Simulation summary

chalcopyrite zinc silicon diphosphide; BEEF-vdW; lattice constant a: 5.433 Å; lattice constant c: 10.527 Å [measured: a = 5.4, c = 10.441 Å (chalcopyrite, 298 K)]
Tl-2212 (Tl2212); B3LYP; lattice constant a: 3.909 Å; lattice constant c: 30.446 Å [measured: a = 3.85, c = 29.4 Å (tetragonal, 2212)]
Os2Si3 (space group Pbcn); r2SCAN; cohesive energy: 6.50 eV per atom
dilithium tetraborate (space group I41cd); PBE0 (remark: of the electrons alone, at long wavelengths); refractive index: 1.55; birefringence: 0.0518 [measured: refractive index 1.5228 (single crystal, at 2325.42 nm, along c, 298 K), size of the birefringence 0.055 (at 1014 nm)]
nantokite (cuprous chloride); HSE06+D3; static dielectric constant: 5.7 [measured: static permittivity 7.5 (cubic -43m, single crystal)]
tungsten(VI) oxytetrachloride (space group I4); HSE06, corrected for spin-orbit coupling; formation energy: -1.21 eV per atom [measured: formation enthalpy -161.7 kcal/mol]
Ba3Bi2TeO9 (space group P-3c1), on the r2SCAN structure; LC-ωPBE; calculated band gap: 7.75 eV
Ca(OH)2 (space group P-3m1); vdW-DF3-opt2; isotropic shear modulus: 23.6 GPa; isotropic Young's modulus: 59.1 GPa; isotropic Poisson's ratio: 0.254; elastic constant C11: 109 GPa; elastic constant C12: 34.6 GPa; elastic constant C13: 13.9 GPa [measured: shear modulus 21.2 GPa (single crystal, Brillouin scattering), Young's modulus 52.2 GPa (single crystal, Brillouin scattering), Poisson's ratio 0.225 (portlandite, polycrystal average from single-crystal elastic constants, Brillouin spectroscopy), C11 102 GPa (single crystal, Brillouin scattering), C12 32.1 GPa (single crystal, Brillouin scattering), C13 8.4 GPa (single crystal, Brillouin scattering)]
Na2ZnSn2S6 (space group Fdd2); r2SCAN; cohesive energy: 3.37 eV per atom
BeBr2 (space group Ibam); PBEsol; volume: 29.2 Å³ per atom [measured: volume 26.77 Å³/atom (diffraction)]
zirconium tungstate (space group P213); RPBE; volume: 18.7 Å³ per atom [measured: volume 17.44 Å³/atom (diffraction)]
A-type lanthanum(III) oxide; SCAN, Reuss's bound, as under hydrostatic pressure; bulk modulus: 117 GPa [measured: bulk modulus 113 GPa (powder, high-pressure equation of state)]
gamma-CuI (space group F-43m); HSE06+D3; isotropic shear modulus: 14.4 GPa; isotropic Young's modulus: 39.1 GPa; isotropic Poisson's ratio: 0.358; elastic constant C11: 56.5 GPa; elastic constant C12: 40.4 GPa; elastic constant C13: 40.4 GPa [measured: C11 45.1 GPa (sphalerite), C12 30.7 GPa (sphalerite)]
B1 lanthanum monotelluride; HSE06+D3; elastic constant C33: 187 GPa; elastic constant C44: 7.3 GPa; elastic constant C66: 7.3 GPa
hexagonal chromium disilicide; HSEsol; calculated band gap: 1.33 eV [measured: band gap 0.35 eV (C40 hexagonal, indirect)]
rhombohedral germanium monotelluride; LAK; calculated band gap: 0.47 eV [measured: optical gap 0.5 eV]
Th3N4 (space group R-3m); MACE-MPA-0 (a learned potential that was trained on PBE), at its own relaxed structure and not DFT's; volume: 17.1 Å³ per atom [measured: volume 16.96 Å³/atom (diffraction)]
rock-salt PbSe (space group Fm-3m), on the r2SCAN+rVV10 structure; G0W0@r2SCAN; calculated least direct gap: 0.87 eV [measured: smallest direct gap 0.29 eV (rocksalt, 300 K, direct)]
hexagonal trisodium antimonide; HSE06+D3; calculated least direct gap: 1.29 eV [measured: band gap 1.1 eV (hexagonal, n-type photocathode)]
La5Ge3 (space group P63/mcm); r2SCAN+D4; spin moment of La: 0.15 μB
lanthanum(III) sulfide (space group Pnma); PBE0; formation energy: -2.47 eV per atom [measured: formation enthalpy -1184 kJ/mol]
In4(P2S6)3 (space group P21/c); PBEsol; lattice constant a: 6.961 Å; lattice constant b: 10.500 Å; lattice constant c: 18.174 Å; cell angle β: 106.82 degrees
rhombohedral antimony tritelluride (space group R-3m); vdW-DF-cx (remark: without LO-TO splitting); highest zone-center phonon frequency: 165 cm⁻¹ [measured: highest zone-centre phonon 165.3 cm⁻¹ (rhombohedral layered tetradymite type, single crystal, 300 K, Raman spectroscopy)]
Ba3ZnSb2O9 (space group P63/mmc); r2SCAN; electronic permittivity: 3.94